DFT results

| formula | symmetry | measured | theory | remark | result |
|---|---|---|---|---|---|
| mercuric bromoiodide (HgIBr) | Pna21 | HgIBr (alloy, Cmc21): band gap = 2.7 eV (approximate absorption edge from UV-vis diffuse reflectance) | HSE | - | calculated electronic band gap 2.62 eV |
| Mn7Co3O16 | Pm | - | r²SCAN+U | the magnetic order is undecided | magnetic moment per atom 0.00 Bohr magnetons per atom |
| MoGdC2 | P63/mmc | - | r²SCAN | - | largest site-resolved magnetic moment 7.03 μ_B; volume magnetization μ0M 1.55 T; absolute value of the spin polarization at EF 6 %; E(lowest non-FM order) − E(FM) 3 meV per magnetic atom |
| CuZnO4H4 | Pm | - | HSE | - | calculated smallest valence-to-conduction band separation at the same k-point 3.62 eV |